Simulation summary

Formula & Symmetry & System & Theory & Mean atomic volume [Å³ per atom] & experiment \\
\hline
titanium niobium tantalum oxide (TiNb2TaO8) & Pm & biaxial ε∥ = +1.6%, (010) plane & DFT (r2SCAN) & 11.7 & - \\
tetragonal HfO2 & - & biaxial ε∥ = -3%, (110) plane & MACE-MPA-0 (machine-learned potential) & 10.7 & unstrained HfO2 (P21/c): volume 11.53 Å³/atom (diffraction) \\